DFT results

Within HSE06, YScZn4 (C2/m) (remark: without LO-TO splitting) is found to have a top optical phonon of 218 cm⁻¹.

Within PBEsol, TaCuZn2 (P4/mmm, tetragonal) (remark: without LO-TO splitting) is found to have a top optical phonon of 228 cm⁻¹.

Within r²SCAN, Ga2Al2B3Sb7 (I-4m2, tetragonal) (remark: without LO-TO splitting) is found to have a top optical phonon of 522 cm⁻¹.

Within PBEsol, Ga4PAs2Sb (I-4, tetragonal) (uniaxial [110] strain of -3%, laterally clamped) (remark: without LO-TO splitting) is found to have a top optical phonon of 353 cm⁻¹.

Within HSE06, Hf3TaAs (Pm-3m, cubic) (remark: without LO-TO splitting) is found to have a top optical phonon of 387 cm⁻¹.

Li2ZnSiSe4 (I-4, tetragonal) (at the lattice parameters of Li2CdSiSe4) was studied in PET-MAD-S 1.6 (machine-learned potential) (remark: without LO-TO splitting), where its top optical phonon equals 394 cm⁻¹.

Ta2Sn (I4/mmm, tetragonal) was studied in PET-MAD-S 1.6 (machine-learned potential) (remark: without LO-TO splitting), where its top optical phonon equals 177 cm⁻¹.

Cd3ZnO4 (Pm) was studied in PET-OMAD-S (machine-learned potential) (remark: without LO-TO splitting), where its top optical phonon equals 495 cm⁻¹.

Cu4SnGeS6 (Cm, monoclinic) (+3% isotropic strain within the (100) plane) was studied in PET-OMat-S (machine-learned potential) (remark: without LO-TO splitting), where its top optical phonon equals 325 cm⁻¹.

CuF3 (P6322) was studied in GAM (remark: without LO-TO splitting), where its top optical phonon equals 462 cm⁻¹.

LaLuCu2O2Te2 (P4mm, tetragonal) was studied in PBEsol (remark: without LO-TO splitting), where its top optical phonon equals 453 cm⁻¹.

Within PET-MAD-S 1.6 (machine-learned potential), Cd3Hg3Se2S4 (Cm, monoclinic) (remark: without LO-TO splitting) is found to have a top optical phonon of 278 cm⁻¹.

RbMg3ZnPAs2 (Pmm2, orthorhombic) (at the lattice parameters of CsMg3ZnPAs2) was studied in PBEsol (remark: without LO-TO splitting), where its top optical phonon equals 319 cm⁻¹.

Hf3Se3S2Te (P1) was studied in rVV10 (remark: without LO-TO splitting), where its top optical phonon equals 290 cm⁻¹.

Within GFN1-xTB (tight binding), niobium (Fddd, orthorhombic) (remark: doubtful: it relaxed to a cell whose proportions differ from the given one's by over 8%; without LO-TO splitting) is found to have a top optical phonon of 133 cm⁻¹.

Pb4CdS3Se2 (I4mm, tetragonal) (+2.25% isotropic strain within the (110) plane) was studied in HSE06 (remark: without LO-TO splitting), where its top optical phonon equals 230 cm⁻¹.

Al4Pb (I4/m, tetragonal) was studied in HSE06 (remark: without LO-TO splitting), where its top optical phonon equals 269 cm⁻¹.

Experiment gives SiC (3-layer polytype, F-43m) a highest zone-centre phonon of 795 cm⁻¹ (Raman). Within PET-MAD-S 1.6 (machine-learned potential), silicon carbide (Imm2, orthorhombic) (remark: without LO-TO splitting) is found to have a top optical phonon of 878 cm⁻¹.

HfZr2Ru3 (P4/mmm, tetragonal) (uniaxial [001] strain of -4.5%, laterally clamped) was studied in HSE06 (remark: without LO-TO splitting), where its top optical phonon equals 306 cm⁻¹.

SbP3O4F4 (P1, triclinic) (at the lattice parameters of SbAs3O4F4) was studied in r²SCAN+D3(BJ) (remark: without LO-TO splitting), where its top optical phonon equals 930 cm⁻¹.

Sr2Sc2O5 (C2/m, monoclinic) (at a pressure of 5 GPa) was studied in r²SCAN (remark: without LO-TO splitting), where its top optical phonon equals 601 cm⁻¹.

Cu3AuSn2 (P-3m1, trigonal) was studied in PET-OMat-S (machine-learned potential) (remark: without LO-TO splitting), where its top optical phonon equals 165 cm⁻¹.

Within PET-MAD-S 1.6+D3(BJ) (machine-learned potential), In2Ga6Se7S (P3m1, trigonal) (+1% (0001) biaxial strain, out-of-plane dimension fixed) (remark: without LO-TO splitting) is found to have a top optical phonon of 316 cm⁻¹.

AlNiP (I4/mmm, tetragonal) was studied in PET-OMat-S (machine-learned potential) (remark: without LO-TO splitting), where its top optical phonon equals 435 cm⁻¹.

Within PBEsol, In3Al2AsSb4 (R3m, rhombohedral) (-1% isotropic strain within the (10-10) plane) (remark: without LO-TO splitting) is found to have a top optical phonon of 350 cm⁻¹.

Rb2NaCaF6 (Fm-3m, cubic) (at a pressure of 6 GPa) was studied in PBEsol (remark: without LO-TO splitting), where its top optical phonon equals 486 cm⁻¹.

Within r²SCAN, Hg3SSe2 (P3m1, trigonal) (remark: without LO-TO splitting) is found to have a top optical phonon of 264 cm⁻¹.

TiNb2N3 (Cm, monoclinic) was studied in PET-OMAD-S (machine-learned potential) (remark: without LO-TO splitting), where its top optical phonon equals 601 cm⁻¹.

Within MACE-MPA-0 (machine-learned potential), yttrium orthoaluminate (P21/m, monoclinic) (remark: without LO-TO splitting) is found to have a top optical phonon of 731 cm⁻¹.

Within PET-OMat-S+D3(BJ) (machine-learned potential), In3AlS6 (Cm, monoclinic) (at a pressure of 6 GPa) (remark: without LO-TO splitting) is found to have a top optical phonon of 550 cm⁻¹.

Within PBEsol, W4Nb3Mo (Cm) (-0.75% biaxial strain in the (001) plane) (remark: without LO-TO splitting) is found to have a top optical phonon of 286 cm⁻¹.

molybdenum diarsenide (C2/m, monoclinic) (-0.8% isotropic strain within the (001) plane) was studied in PBEsol (remark: without LO-TO splitting), where its top optical phonon equals 316 cm⁻¹.